According to hybrid DFT (HSE06), BeAg2SnSe4 [I-42m, tetragonal] (-1% equibiaxial strain in (001)) has a calculated E_g (direct) of 0.762 eV. According to DFT (r2SCAN), Au3Ag7 [C2/m, monoclinic] has a volume per atom of 17.3 Å3/atom. At the hybrid DFT (HSE06) level, pentavanadium octasulfide [C2/m, monoclinic] (+1.5% equibiaxial strain in (100)) shows a net magnetization of 0.69 μB per atom. At the hybrid DFT (HSE06) level, PtZn [Pmmn, orthorhombic] shows a calculated energy band gap of 0.00 eV. Measurements on unstrained Sr2VO4 (I4/mmm) find a volume of 13.22 Å³/atom (diffraction). According to DFT (PBEsol), α-Sr2VO4 [I4/mmm, tetragonal] (-1% equibiaxial strain in (100)) has a volume per atom of 12.7 Å3/atom. At the DFT (PBEsol) level, rutile VO2 [P42/mnm] (spins up-down-up-down) shows an energy relative to the ferromagnetically initialized solution of 59.98 meV per V atom and an electronic DOS in a window of about ±0.4 eV centered on the Fermi energy of 0.834 states/eV per atom. According to hybrid DFT (HSE06), Ti3AlN2 MAX phase has a calculated energy band gap of 0.00 eV. According to PET-OMAD-S (machine-learned potential), La4Y2Ge3Se3 [C2/m, monoclinic] has a volume per atom of 27.4 Å3/atom.